Benchmark for C10H7Br2NO2 (P-1)

Volume
- calculated, r2SCAN+rVV10: 11.5 Å³/atom
- lab: 11.87 Å³/atom (120 K, diffraction)